cubic Al5CuSe8 [No. 216] was studied in DD-r2SCANH with spin-orbit coupling, where its theoretical band gap equals 1.90 eV.
monoclinic Ge2Lu2O7 [No. 12] was studied in DFT (LDA), where its volume equals 13.1 Å³ per atom. Experiment gives Ge2Lu2O7 (P41212) a volume of 12.43 Å³/atom (diffraction).
The N_i defect in monoclinic HfOZr4 [No. 15] was studied in DFT (r2SCAN), where its binding energy of one added N atom equals 4.21 eV, its volume that one added N atom takes up equals 1.9 Å³ and its change of the cell's net moment with one N atom added equals 0.00 μB.
α-ThSi2-type LaSi2 [No. 141] was studied in DFT (r2SCAN), where its energy of the cheapest swap of two unlike atoms equals 5.46 eV.